Computed values

1. GeRb4S4 (space group P-43m): DFT-PBEsol volume 31.4 Å^3/atom
2. Hg4S2SeTe (space group P1), ordered, space group Cm, 54% unlike pairs: Stillinger-Weber (force field) volume 27.8 Å^3/atom
3. BaPbTi2O6 (space group P4/mmm): DFT-PBE volume 12.8 Å^3/atom
4. CdF3Li (space group Pm-3m): BLYP volume 17.6 Å^3/atom
5. tetragonal rutile O2Sn, uniaxial strain ε = +2% along [001]: SevenNet-l3i5+D3(BJ) (machine-learned potential) volume 12.5 Å^3/atom; vs measured: unstrained O2Sn (P42/mnm): volume = 11.92 Å³/atom (diffraction)
6. MgS4SeZn4 (space group R3m), -1.2% (0001) biaxial strain: PET-MAD-S 1.6 (machine-learned potential) volume 20.5 Å^3/atom
7. ordered AlAs0.25Sb0.75 (space group R3m): PET-OMat-S+D3(BJ) (machine-learned potential) volume 27.5 Å^3/atom
8. AlCu4Ni2Pt (space group R-3m), at 12 gigapascals: EAM (force field) volume 11.3 Å^3/atom
9. B2 CoGa: DFT (LDA) volume 11.1 Å^3/atom; vs measured: volume = 11.98 Å³/atom (diffraction)
10. ZnZrO3 (space group Pm-3m), at 6 GPa: DFT-PBEsol volume 13.1 Å^3/atom
11. MgZn3O4 (space group Pmm2), +1.5% biaxial strain in the (001) plane: MACE-MPA-0+D3(BJ) (machine-learned potential) volume 12.1 Å^3/atom
12. hexagonal Si2Ta: MACE-MPA-0 (machine-learned potential) volume 14.5 Å^3/atom; vs measured: volume = 14.47 Å³/atom (diffraction)
13. GeSe2 (space group P-3m1): rev-vdW-DF2 volume 22.9 Å^3/atom
14. CHfNNb (space group P2_1/m): DFT-PBEsol volume 11.3 Å^3/atom
15. Eu4MgPt (space group F-43m): PBE+U volume 34.7 Å^3/atom
16. NbRu2Ti (space group P4/mmm): DFT-PBEsol volume 14.7 Å^3/atom
17. N4Nb3Zr (space group R-3m), at 4 gigapascals: DFT-PBE volume 10.9 Å^3/atom
18. O6PbSc2Ti (space group R32), at 6 gigapascals: r2SCAN+rVV10 volume 12.1 Å^3/atom
19. ordered Sn0.1Si0.4Ge0.5 (space group I-4m2): DFT-PBE volume 23.3 Å^3/atom
20. ordered CoSn0.5Si0.5 (space group Imm2), -1% (100) biaxial strain: MACE-MPA-0 (machine-learned potential) volume 14.6 Å^3/atom
21. CaCH2O3Cl (space group C2/m), +1% (001) biaxial strain: DFT-PBE volume 12.5 Å^3/atom; vs measured: unstrained CaCH2O3Cl (C2/m): volume = 11.88 Å³/atom (diffraction)
22. Zn3Al2Ge3N8 (space group Cmm2): DFT-PBEsol volume 11.3 Å^3/atom
23. ordered Sn1.5Ge0.5C (space group Imm2): DFT-PBEsol volume 19.3 Å^3/atom
24. Au3Cd (space group Pm-3m), at 3 gigapascals: DFT-PBE volume 18.2 Å^3/atom; vs measured: Au3Cd (P4/mmm) at ambient pressure: volume = 17.46 Å³/atom (diffraction)